Calculated properties

| Formula | Space group | System | Method | Remark | Highest-frequency Γ mode without LO–TO splitting [1/cm] | experiment |
|---|---|---|---|---|---|---|
| hexagonal CSi3 | P-6m2 | - | PET-MAD-S 1.6 (machine-learned potential) | without LO-TO splitting | 817 | - |
| orthorhombic MgZn3S3Se | Amm2 | -1% isotropic strain within the (001) plane | r2SCAN meta-GGA | without LO-TO splitting | 358 | - |
| tetragonal ZrGeSb | P4/nmm | uniaxial strain ∥ [001]: +1% | HISS | without LO-TO splitting | 219 | - |
| white tin (Sn) | - | +1.6% isotropic strain within the (100) plane | optB88-vdW | without LO-TO splitting | 125 | unstrained Sn (beta-Sn, body-centred tetragonal, I41/amd): highest zone-centre phonon 125.1 cm⁻¹ (300 K, Raman scattering) |
| orthorhombic CS2 | Cmce | under 1.5 GPa | rev-vdW-DF2 | without LO-TO splitting | 1519 | CS2 (Cmce) at ambient pressure: highest zone-centre phonon 1530 cm⁻¹ (ATR infrared) |
| monoclinic Mg2Sn4Te2SSe3 | Cm | - | MACE-MPA-0 (machine-learned potential) | without LO-TO splitting | 240 | - |
| rhombohedral InGa5AlP7 (indium gallium aluminum phosphide) | R3m | - | r2SCAN meta-GGA | without LO-TO splitting | 456 | - |
| tetragonal SrRhSi (strontium rhodium silicide) | P4/nmm | - | DFT (PBEsol) | without LO-TO splitting | 356 | - |
| Mg3Hg3Se5Te | P3m1 | on the lattice of Cd3Hg3Se5Te | r2SCAN meta-GGA | without LO-TO splitting | 284 | - |
| monoclinic NaHClBr | Cm | +1.5% isotropic strain within the (100) plane | DFT (PBEsol) | doubtful: two programs disagree under PBEsol; without LO-TO splitting | 1201 | - |
| orthorhombic Ba2Zn4AlGaGe2 | Amm2 | - | PET-MAD-S 1.6 (machine-learned potential) | without LO-TO splitting | 276 | - |
| monoclinic Pt-Pd-In compound PtPdIn | C2/m | - | DFT (PBEsol) | without LO-TO splitting | 192 | - |
| monoclinic K3NaN4Cl2 | Cm | - | r2SCAN meta-GGA | without LO-TO splitting | 1928 | - |
| L21 Ni2CuSb | - | - | DFT (PBEsol) | without LO-TO splitting | 218 | - |
| trigonal LiIrSe2 (lithium iridium selenide) | P-3m1 | - | r2SCAN+D3(BJ)-ATM | without LO-TO splitting | 310 | - |
| orthorhombic Rh5Ge3 (rhodium germanide) | Cmmm | - | DFT (PBEsol) | without LO-TO splitting | 303 | - |